Nb3Ni2 in P6_3/mmc, keeping the Nb3Pt2 lattice by HISS => computed bandgap 0.0 eV
Pb4HgSeTe4 in I4mm by r2SCAN+rVV10 => computed bandgap 0.0 eV
Ni2AgCu2Al5 in C2/m by BEEF-vdW => computed bandgap 0.0 eV
Nb3MoAs6 in Cm, under an applied pressure of 12 GPa by HSE06 => computed bandgap 0.0 eV
HfZrGa2 in I4_1md by r2SCAN => computed bandgap 0.0 eV
Ta2PdSb3 in P-4m2 by HSE06 => computed bandgap 0.0 eV
Ba2CaWO6 in C2/m by DD-RSH-CAM => computed bandgap 5.4 eV; vs experiment: Ba2CaWO6 (I4/m): optical gap 3.6 eV (at room temperature, from the onset of optical absorption)
γ-indium(II) selenide by r2SCAN+SOC => computed bandgap 0.8 eV; vs experiment: band gap 1.26 eV (γ, single crystal, 300 K, direct)
Zn2OSe in P4/nmm by HSE03 => computed bandgap 1.0 eV
anti-CdI2-type dititanium monoxide, [0001]–[1-100] shear strain: +6.75% by GFN1-xTB (tight binding) => computed bandgap 0.0 eV
Al4N2AsSb in P-4m2 by HSE06 => computed bandgap 0.0 eV
CaLa3Au2Si2 in P1 by HSE06 => computed bandgap 0.0 eV
cobalt trichloride (CoCl3) in R-3 by DD-RSH-CAM => computed bandgap 4.4 eV
Pd3Fe7 in C2/m, non-spin-polarized by HSEsol => computed bandgap 0.0 eV
SrYFe2O5 in P4/mmm by N12 => computed bandgap 0.0 eV
Zn4SSe2Te in I-42m by SCAN0 (remark: doubtful: the cell isn't fully relaxed) => computed bandgap 3.3 eV
SrPdSi2 in Cmcm by r2SCAN => computed bandgap 0.0 eV
Zr2Sn in P4/nmm by HSE06 => computed bandgap 0.0 eV
In2Ga3AlAs6 in C222 by GW (G₀W₀@HSE06) => computed bandgap 1.3 eV
ZnCd2Sn3O6 in P4mm, at 4 GPa by PBE0 => computed bandgap 1.7 eV
WZnSi2 in I-4m2, keeping the WZnAl2 lattice by HSE06 => computed bandgap 0.0 eV
InAl4AsSb4 in Imm2 by B3LYP => computed bandgap 1.9 eV
ZnTlN3O6 in R3 by DD-RSH-CAM => computed bandgap 5.9 eV
Rb6Bi2SC4O16 in Fd-3 by r2SCAN => computed bandgap 0.0 eV